First-principles data

With r2SCAN, we obtain for Ca2 La1 Sr8 (space group C2/m) a largest local spin moment inside an integration sphere of 1.05 μ_B.
With r2SCAN, we obtain for CrB2 (space group P63/mmc) a largest local spin moment inside an integration sphere of 0.31 μ_B. When CrB2 (hexagonal C32 (AlB2-type), P6/mmm) is measured, the ordered moment is 0.5 μB (single crystal, for Cr, neutron scattering).
Calculations on Ag2 Sc1 Y3 (space group P4/mmm) with r2SCAN yield a largest local spin moment inside an integration sphere of 0.75 μ_B.
Calculations on Ta6Fe7 mu phase with r2SCAN yield a largest local spin moment inside an integration sphere of 2.60 μ_B.
Calculations on ZrTiCo2Ir2Zn2 (space group P-4m2) with r2SCAN yield a largest local spin moment inside an integration sphere of 1.25 μ_B and an energy difference E_non-AM − E_AM between the most stable non-altermagnetic and altermagnetic orders of -9.7 meV per magnetic atom.
Calculations on Co2 Mg1 Ti1 (space group P4/mmm) with r2SCAN yield a largest local spin moment inside an integration sphere of 1.14 μ_B.
Calculations on Co2 P2 Th1 (space group P4/nmm) with r2SCAN yield a largest local spin moment inside an integration sphere of 0.91 μ_B.
With r2SCAN, we obtain for In6 Sc5 Zr1 (space group Immm) a largest local spin moment inside an integration sphere of 0.66 μ_B.
Calculations on Cd1 Cl6 Cs1 V1 (space group C2) with r2SCAN+U+rVV10 yield a largest local spin moment inside an integration sphere of 1.75 μ_B.
With r2SCAN+rVV10, we obtain for Cs2RuBr2F4 (space group Fmmm) a largest local spin moment inside an integration sphere of 1.16 μ_B.
Calculations on Mn2 O13 P4 (space group C2/c) with r2SCAN+U+rVV10 yield a largest local spin moment inside an integration sphere of 3.31 μ_B and an energy difference E_non-AM − E_AM between the most stable non-altermagnetic and altermagnetic orders of -2.5 meV per magnetic atom.
With r2SCAN, we obtain for Mg2 Ni2 Y3 (space group Cmmm) a largest local spin moment inside an integration sphere of 0.17 μ_B.
With r2SCAN, we obtain for Al2 Ir1 Mn2 Pt1 Ti2 (space group P-4m2) a largest local spin moment inside an integration sphere of 3.61 μ_B.
Calculations on NiMnTeS (space group R3m) with r2SCAN+rVV10 yield a largest local spin moment inside an integration sphere of 3.94 μ_B.
Calculations on Au2 Cr1 Fe1 S4 (space group P-3m1) with r2SCAN yield a largest local spin moment inside an integration sphere of 2.62 μ_B.
Calculations on Fe2 Fr1 S3 (space group Cmcm) with r2SCAN+rVV10 yield a largest local spin moment inside an integration sphere of 3.09 μ_B and an energy difference E_non-AM − E_AM between the most stable non-altermagnetic and altermagnetic orders of -0.6 meV per magnetic atom.